First-principles data

rocksalt yttrium nitride / DFT (PBE) / Poisson's ratio (Hill average) 0.201 / longitudinal speed of sound in a polycrystal 7.458 km/s / transverse speed of sound in a polycrystal 4.562 km/s / elastic Debye temperature 609.9 K
zincblende hafnium carbide / DFT (PBE) / Poisson's ratio (Hill average) 0.409 [measured: HfC (cubic, Fm-3m): Poisson's ratio 0.18]
AlAs (Pa-3) / PBE+D3(BJ) / Poisson's ratio (Hill average) 0.244 / Vickers hardness (empirical estimate) 6.648 GPa / longitudinal speed of sound in a polycrystal 5.667 km/s / transverse speed of sound in a polycrystal 3.296 km/s / elastic Debye temperature 395.4 K [measured: AlAs (F-43m): longitudinal speed of sound 5.7 km/s (approximate, derived from GaAs/AlAs superlattice line frequencies with elastic model, along growth axis, Raman folded acoustic phonons); AlAs (cubic, F-43m): Debye temperature 417 K (300 K); AlAs (zincblende, F-43m): Poisson's ratio 0.3, Vickers hardness 5 GPa]
zincblende aluminum nitride / DFT (LDA) / Poisson's ratio (Hill average) 0.255 / Vickers hardness (empirical estimate) 18.69 GPa / longitudinal speed of sound in a polycrystal 10.66 km/s / transverse speed of sound in a polycrystal 6.113 km/s / elastic Debye temperature 929.9 K [measured: AlN (P63mc): Poisson's ratio 0.24 (ceramic, substrate material), transverse speed of sound 6.27 km/s (ceramic, density 3.23 g/cm3), Debye temperature 1000 K (calorimetric, Debye fit to Cp over wide temperature range); AlN (hexagonal, P63mc): Vickers hardness 1200 kgf/mm², or 11.77 GPa; AlN (wurtzite, P63mc): longitudinal speed of sound 10127 m/s]
Ni (Fm-3m), started as Fmmm / ADP (force field) / Poisson's ratio (Hill average) 0.296 / longitudinal speed of sound in a polycrystal 5.745 km/s / transverse speed of sound in a polycrystal 3.090 km/s / elastic Debye temperature 463.2 K [measured: Poisson's ratio 0.312 (polycrystal, 293 K, soft), longitudinal speed of sound 5.6 km/s (approximate), transverse speed of sound 2929 m/s (293 K, unmagnetised, soft), Debye temperature 390 K (fcc)]
cubic titanium disulfide / GFN1-xTB (tight binding) / Poisson's ratio (Hill average) 0.246 / longitudinal speed of sound in a polycrystal 4.089 km/s / transverse speed of sound in a polycrystal 2.372 km/s / elastic Debye temperature 294.9 K [measured: TiS2 (P-3m1): Debye temperature 234 K (calorimetric, from T^3 term, counting one atom per mole, low-temperature heat capacity)]
L12 TiPd3 (No. 221) / optB88-vdW / Poisson's ratio (Hill average) 0.298 / longitudinal speed of sound in a polycrystal 5.465 km/s / transverse speed of sound in a polycrystal 2.929 km/s / elastic Debye temperature 394.2 K
double perovskite LiBa2ReO6 / DFT (r2SCAN) / Poisson's ratio (Hill average) 0.279 / longitudinal speed of sound in a polycrystal 4.776 km/s / transverse speed of sound in a polycrystal 2.643 km/s / elastic Debye temperature 369.1 K
cubic strontium hafnate / DFT (LDA) / Poisson's ratio (Hill average) 0.248 / longitudinal speed of sound in a polycrystal 6.651 km/s / transverse speed of sound in a polycrystal 3.849 km/s / elastic Debye temperature 534.9 K [measured: SrHfO3 (orthorhombic perovskite, Pnma): longitudinal speed of sound 6118 m/s (ceramic, 298 K, 91% dense, ultrasonic pulse-echo), transverse speed of sound 3531 m/s (ceramic, 298 K, 91% dense, ultrasonic pulse-echo), Debye temperature 490 K (ceramic, from elastic constants, 91% dense, ultrasonic pulse-echo)]
cubic Cs2RbInF6 (No. 225) / DFT (PBEsol) / Poisson's ratio (Hill average) 0.353 / longitudinal speed of sound in a polycrystal 3.219 km/s / transverse speed of sound in a polycrystal 1.535 km/s / elastic Debye temperature 186.7 K
pyrite-type germanium dioxide, in the unit cell of RuO2 / DFT (PBEsol) / Poisson's ratio (Hill average) 0.231 / longitudinal speed of sound in a polycrystal 7.412 km/s / transverse speed of sound in a polycrystal 4.385 km/s / elastic Debye temperature 687.4 K [measured: unstrained GeO2 (amorphous): transverse speed of sound 2.21 km/s (290 K); unstrained GeO2 (amorphous, vitreous): Poisson's ratio 0.197 (298 K); unstrained GeO2 (rutile, P42/mnm): longitudinal speed of sound 8.56 km/s (298 K); unstrained GeO2 (tetragonal, P42/mnm): Debye temperature 870 K]
cubic HfO2 (hafnium oxide) (No. 225), in the unit cell of CeO2 / vdW-DF-cx+U / Poisson's ratio (Hill average) 0.280 [measured: unstrained HfO2 (phase not stated): Poisson's ratio 0.25 (bulk value)]
Ba2YNbO6 (Fm-3m) / DFT (PBEsol) / Poisson's ratio (Hill average) 0.267 / longitudinal speed of sound in a polycrystal 6.463 km/s / transverse speed of sound in a polycrystal 3.646 km/s / elastic Debye temperature 491.3 K
rocksalt titanium carbide (No. 225) / DFT (LDA) / Poisson's ratio (Hill average) 0.217 / longitudinal speed of sound in a polycrystal 10.44 km/s / transverse speed of sound in a polycrystal 6.280 km/s / elastic Debye temperature 971.6 K [measured: Poisson's ratio 0.191 (NaCl type, 293 K), longitudinal speed of sound 10.09 km/s (ceramic, 96% dense, pulse-echo ultrasonic), transverse speed of sound 6.1 km/s (ceramic, 96% dense, pulse-echo ultrasonic), Debye temperature 845 K (calorimetric, per gram-atom basis, average or preferred value, low-temperature heat capacity)]
cubic CsRbAu2 (No. 225) / r2SCAN+rVV10 / Poisson's ratio (Hill average) 0.283 / longitudinal speed of sound in a polycrystal 2.012 km/s / transverse speed of sound in a polycrystal 1.106 km/s / elastic Debye temperature 112.0 K
rock-salt ScN (Fm-3m) / rev-vdW-DF2 / Poisson's ratio (Hill average) 0.189 / longitudinal speed of sound in a polycrystal 9.947 km/s / transverse speed of sound in a polycrystal 6.162 km/s / elastic Debye temperature 900.3 K [measured: Debye temperature 721 K]
diamond cubic tin / DFT (LDA) / Poisson's ratio (Hill average) 0.278 / Vickers hardness (empirical estimate) 3.614 GPa / longitudinal speed of sound in a polycrystal 3.642 km/s / transverse speed of sound in a polycrystal 2.020 km/s / elastic Debye temperature 207.6 K [measured: Debye temperature 210 K (gray); Sn (I41/amd): Poisson's ratio 0.33 (293 K, annealed), Vickers hardness 7 kgf/mm² (microhardness), longitudinal speed of sound 3.3 km/s (isotropic), transverse speed of sound 1600 m/s (polycrystal)]
cubic barium stannate (No. 221) / DFT (PBE) / Poisson's ratio (Hill average) 0.206 / longitudinal speed of sound in a polycrystal 5.920 km/s / transverse speed of sound in a polycrystal 3.601 km/s / elastic Debye temperature 479.7 K [measured: Poisson's ratio 0.22 (cubic, ceramic), longitudinal speed of sound 6150 m/s, or 6.15 km/s (cubic perovskite), transverse speed of sound 3814 m/s, or 3.814 km/s (cubic, ceramic, about 95% dense, ultrasonic pulse-echo), Debye temperature 497 K (cubic, single crystal, calorimetric)]
cubic SrPbTi2O6 (No. 225) / r2SCAN+rVV10 / Poisson's ratio (Hill average) 0.255 / longitudinal speed of sound in a polycrystal 7.181 km/s / transverse speed of sound in a polycrystal 4.119 km/s / elastic Debye temperature 594.7 K
cubic PdCd3 (No. 221), in the unit cell of PdAu3 / DFT (PBE) / Poisson's ratio (Hill average) 0.378 / longitudinal speed of sound in a polycrystal 4.331 km/s / transverse speed of sound in a polycrystal 1.919 km/s / elastic Debye temperature 249.6 K
K2PtCl6-type rubidium hexachlorozirconate / BLYP / Poisson's ratio (Hill average) 0.291 / longitudinal speed of sound in a polycrystal 2.616 km/s / transverse speed of sound in a polycrystal 1.420 km/s / elastic Debye temperature 146.5 K
SnZrO3 (Pm-3m), at 5 GPa / BLYP / Poisson's ratio (Hill average) 0.304 / longitudinal speed of sound in a polycrystal 6.747 km/s / transverse speed of sound in a polycrystal 3.580 km/s / elastic Debye temperature 488.5 K
cubic LiCdF3 (No. 221) / DFT (PBE) / Poisson's ratio (Hill average) 0.300 / longitudinal speed of sound in a polycrystal 5.022 km/s / transverse speed of sound in a polycrystal 2.684 km/s / elastic Debye temperature 407.9 K
cubic KAgSiF6 (No. 216) / DFT (PBE) / Poisson's ratio (Hill average) 0.384 / longitudinal speed of sound in a polycrystal 3.998 km/s / transverse speed of sound in a polycrystal 1.734 km/s / elastic Debye temperature 229.9 K
antifluorite magnesium stannide (No. 225) / DFT (r2SCAN) / Poisson's ratio (Hill average) 0.190 / longitudinal speed of sound in a polycrystal 5.115 km/s / transverse speed of sound in a polycrystal 3.165 km/s / elastic Debye temperature 351.9 K [measured: Debye temperature 340 K (from elastic constants, from measured elastic constants)]
half-Heusler ScAuSn / DFT (r2SCAN) / Poisson's ratio (Hill average) 0.284 / longitudinal speed of sound in a polycrystal 4.370 km/s / transverse speed of sound in a polycrystal 2.402 km/s / elastic Debye temperature 282.2 K
Na3AuO (Pm-3m) / DFT (PBE) / Poisson's ratio (Hill average) 0.234 / longitudinal speed of sound in a polycrystal 3.505 km/s / transverse speed of sound in a polycrystal 2.066 km/s / elastic Debye temperature 252.3 K
cubic Ba2PbTiO6 (No. 225) / DFT (PBE) / Poisson's ratio (Hill average) 0.252 / longitudinal speed of sound in a polycrystal 5.726 km/s / transverse speed of sound in a polycrystal 3.299 km/s / elastic Debye temperature 446.8 K
Cu (Fm-3m) / PET-OMat-S (machine-learned potential) / Poisson's ratio (Hill average) 0.348 / longitudinal speed of sound in a polycrystal 4.847 km/s / transverse speed of sound in a polycrystal 2.337 km/s / elastic Debye temperature 343.8 K [measured: Poisson's ratio 0.343 (rolled), longitudinal speed of sound 4760 m/s (298 K, annealed), transverse speed of sound 2.298 km/s (298 K), Debye temperature 315 K (3-layer polytype, calorimetric, Debye curve matched to heat capacity at half of 3R)]
ZB gallium arsenide / PBE+D3(BJ) / Poisson's ratio (Hill average) 0.243 / Vickers hardness (empirical estimate) 6.412 GPa / longitudinal speed of sound in a polycrystal 4.906 km/s / transverse speed of sound in a polycrystal 2.859 km/s / elastic Debye temperature 331.4 K [measured: Poisson's ratio 0.29 (sphalerite), Knoop hardness 750 kgf/mm² (300 K), longitudinal speed of sound 5.24 km/s, transverse speed of sound 3.35 km/s (single crystal, 300 K, piezoelectrically active shear mode), Debye temperature 344 K (zincblende, 300 K)]
cubic NiCo2Te4 (No. 227) / DFT (LDA) / Poisson's ratio (Hill average) 0.317 / longitudinal speed of sound in a polycrystal 4.532 km/s / transverse speed of sound in a polycrystal 2.347 km/s / elastic Debye temperature 287.0 K
cubic Ti3Sn (No. 221) / DFT (PBEsol) / Poisson's ratio (Hill average) 0.365